With PBE+U, we obtain for the (010) surface of TiGeO4 in Cmmm (6.4 Å film) a computed energy band gap of 2.21 eV.
Calculations on the (110) surface of beta-NiAl (thickness t = 16.2 Å) with DFT-PBE yield a work function Φ of 4.56 eV. As measured, it has a work function of 4.8 eV (single crystal, (110) face).
Calculations on Ta replacing Nb in WC-type NbN (doped with 12.5% tantalum) with DFT-PBE yield a lattice parameter a of 2.959 Å, a lattice parameter c of 2.884 Å, an avg. dopant–NN distance (6 neighbors) of 2.226 Å and a volume change per atom of 0.031 %.
With RPBE, we obtain for the (10-10) surface of Sc2InN3 in P-3m1, no. 164 (thickness t = 8.4 Å) a valence band maximum below the vacuum level of 3.29 eV.
Calculations on In2Ga2P3As in Amm2 with PET-OMat-S (machine-learned potential) yield a polycrystalline shear modulus in the Voigt-Reuss-Hill approximation of 35.13 GPa, a Young's modulus (Voigt–Reuss–Hill average) of 88.48 GPa, a Poisson's ratio (Voigt–Reuss–Hill average) of 0.260, a Vickers hardness (empirical model) of 5.304 GPa, a vL (polycrystal) of 4.856 km s⁻¹ and a polycrystalline transverse sound velocity of 2.767 km s⁻¹.
With PBE0, we obtain for a neutral Ge self-interstitial in GeSi5 in P3m1, no. 156 (supercell size: 36 atoms) a computed maximum bandgap in the neighbourhood of the Fermi energy of 1.078 eV and a computed E_LUMO − E_HOMO of 1.078 eV.
With PW91, we obtain for PbGe2Si9C12 in P3m1, no. 156 (remark: doubtful: it includes the strain energy of another functional's geometry) an E_f of 0.03 eV atom⁻¹.
With PBE+D3, we obtain for the (11-20) surface of CdHgSTe in R3m, no. 160 (thickness t = 4.4 Å) a valence band maximum below the vacuum level of 5.51 eV.